First-principles data

When YAlCO [R-3m] is calculated with HSE, the a-axis lattice constant is 3.452 Å, the lattice parameter c is 30.86 Å, the density is 4.502 g/cm³ and the mean NN distance is 2.035 Å. When Sr5MgS6 [C2/m] is calculated with r²SCAN, the a-axis lattice constant is 7.254 Å, the unit-cell edge length b is 12.57 Å, the lattice parameter c is 7.244 Å, the density is 3.491 g/cm³, the mean NN distance is 2.872 Å and the lattice angle β of the conventional cell is 109.5 degrees. We ran GGA-PBEsol on Ti4MoCu3 [P4/mmm] and found that its a-axis lattice constant is 3.113 Å, its density is 6.896 g/cm³ and its mean NN distance is 2.647 Å. We ran r²SCAN on PbSn2Te2Se [C2] and found that its a-axis lattice constant is 7.695 Å, its unit-cell edge length b is 13.76 Å, its lattice parameter c is 7.726 Å, its density is 6.721 g/cm³, its mean NN distance is 2.970 Å and its lattice angle β of the conventional cell is 109.8 degrees. When Fr2ZnF5 [P4/mmm] (-2% uniaxial strain along [110]) is calculated with r²SCAN, the a-axis lattice constant is 6.554 Å, the lattice parameter c is 4.198 Å, the density is 5.586 g/cm³, the mean NN distance is 2.227 Å, the shortest Fr–neighbor distance in the first coordination shell is 3.134 Å and the distance from Fr to its farthest first-shell neighbor is 3.277 Å. We ran HSE06+D3 on SrCaI4 [P2/m] (-2% biaxial strain in the (100) plane) and found that its a-axis lattice constant is 7.263 Å, its unit-cell edge length b is 4.555 Å, its lattice parameter c is 7.921 Å, its density is 4.026 g/cm³, its mean NN distance is 3.161 Å and its shortest I–neighbor distance in the first coordination shell is 3.140 Å. When GdTeSe2O [P4/nmm] is calculated with GGA-PBEsol, the a-axis lattice constant is 4.019 Å, the lattice parameter c is 13.53 Å, the density is 6.974 g/cm³, the mean NN distance is 2.517 Å, the shortest O–neighbor distance in the first coordination shell is 2.296 Å and the distance from O to its farthest first-shell neighbor is 2.296 Å. When KNa2BiBr6 [R3] is calculated with r²SCAN, the a-axis lattice constant is 7.563 Å, the lattice parameter c is 20.52 Å, the density is 3.790 g/cm³ and the mean NN distance is 2.926 Å. We ran GGA-PBEsol on AgCu2 [Immm] and found that its a-axis lattice constant is 2.738 Å, its unit-cell edge length b is 3.449 Å, its lattice parameter c is 8.371 Å, its density is 9.870 g/cm³ and its mean NN distance is 2.559 Å. We ran r²SCAN on In3GaSbPAs2 [Cm] and found that its a-axis lattice constant is 14.20 Å, its unit-cell edge length b is 4.282 Å, its lattice parameter c is 7.438 Å, its density is 5.341 g/cm³, its mean NN distance is 2.554 Å and its lattice angle β of the conventional cell is 99.75 degrees. When KZrO3 [C2/m] is calculated with HSE (remark: doubtful: two programs disagree under PBEsol), the a-axis lattice constant is 11.14 Å. When Nb5In [P4/mmm] is calculated with r²SCAN, the a-axis lattice constant is 3.415 Å, the lattice parameter c is 9.566 Å, the density is 8.625 g/cm³ and the mean NN distance is 2.857 Å. We ran r²SCAN+D3(BJ) on VClBr3 [Pmn21] (at 4 GPa) and found that its a-axis lattice constant is 7.260 Å, its unit-cell edge length b is 6.070 Å, its lattice parameter c is 5.879 Å, its density is 4.180 g/cm³, its mean NN distance is 2.208 Å and its shortest V–neighbor distance in the first coordination shell is 2.127 Å. We ran r²SCAN on CaMg2Sb2 [P-3m1] (+1% uniaxial strain along [11-20]) and found that its a-axis lattice constant is 4.664 Å, its lattice parameter c is 7.562 Å, its density is 3.848 g/cm³, its mean NN distance is 2.933 Å, its shortest Ca–neighbor distance in the first coordination shell is 3.268 Å and its distance from Ca to its farthest first-shell neighbor is 3.288 Å. Experimentally, unstrained CaMg2Sb2 (Al2CaSi2 type, P-3m1) has a density of 3.95 g/cm³ (direct density measurement). Experimentally, unstrained CaMg2Sb2 (CaAl2Si2 type, trigonal, P-3m1) has a = 4.66, c = 7.58 Å (literature diffraction). When MgZnIn4O8 [F-43m] (-2.25% uniaxial strain along [111]) is calculated with r²SCAN, the a-axis lattice constant is 8.908 Å, the density is 6.364 g/cm³, the mean NN distance is 2.060 Å, the shortest O–neighbor distance in the first coordination shell is 2.000 Å, the distance from O to its farthest first-shell neighbor is 2.182 Å and the average lateral strain is 0.663 %. When RbLi2BiCl6 [R-3] is calculated with r²SCAN, the a-axis lattice constant is 6.635 Å, the lattice parameter c is 23.73 Å, the density is 2.869 g/cm³, the mean NN distance is 2.642 Å and the avg. distance from Cl to its 3 NNs is 2.648 Å. We ran GGA-PBEsol on La2YO3 [C2/m] and found that its a-axis lattice constant is 6.039 Å, its unit-cell edge length b is 3.487 Å, its lattice parameter c is 8.805 Å, its density is 7.428 g/cm³, its mean NN distance is 2.426 Å and its avg. distance from Y to its 6 NNs is 2.342 Å. We ran r²SCAN on WTiC2 [P31m] and found that its a-axis lattice constant is 5.195 Å, its lattice parameter c is 5.777 Å, its density is 9.435 g/cm³ and its mean NN distance is 2.084 Å. We ran r²SCAN on V5Cr [Cmmm] and found that its a-axis lattice constant is 4.095 Å, its unit-cell edge length b is 12.81 Å, its lattice parameter c is 2.950 Å, its density is 6.583 g/cm³, its mean NN distance is 2.525 Å and its avg. distance from Cr to its 8 NNs is 2.525 Å. When Hf2Mn3Ga [R-3m] (+0.5% biaxial strain in the (0001) plane) is calculated with r²SCAN, the a-axis lattice constant is 4.902 Å, the lattice parameter c is 12.45 Å, the density is 11.37 g/cm³, the mean NN distance is 2.600 Å, the shortest Hf–neighbor distance in the first coordination shell is 2.866 Å and the distance from Hf to its farthest first-shell neighbor is 3.066 Å. We ran r²SCAN on CsBi2F7 [Cmmm] (at 7.5 GPa) and found that its a-axis lattice constant is 7.028 Å, its unit-cell edge length b is 11.36 Å, its lattice parameter c is 4.395 Å, its density is 6.475 g/cm³, its mean NN distance is 2.327 Å and its shortest Bi–neighbor distance in the first coordination shell is 2.221 Å. When MgLi2SnTe4 [I-4] is calculated with HSE, the a-axis lattice constant is 6.485 Å, the lattice parameter c is 12.52 Å, the density is 4.210 g/cm³, the mean NN distance is 2.759 Å, the shortest Li–neighbor distance in the first coordination shell is 2.743 Å and the distance from Li to its farthest first-shell neighbor is 2.810 Å. When Al3BN4 [P-43m] is calculated with r²SCAN, the a-axis lattice constant is 4.192 Å, the density is 3.330 g/cm³, the mean NN distance is 1.739 Å, the shortest B–neighbor distance in the first coordination shell is 1.658 Å and the distance from B to its farthest first-shell neighbor is 1.658 Å. We ran HSE on GaAlB3N5 [R3m] and found that its a-axis lattice constant is 2.796 Å, its lattice parameter c is 34.47 Å, its density is 4.250 g/cm³, its mean NN distance is 1.619 Å, its shortest B–neighbor distance in the first coordination shell is 1.502 Å and its distance from B to its farthest first-shell neighbor is 1.696 Å.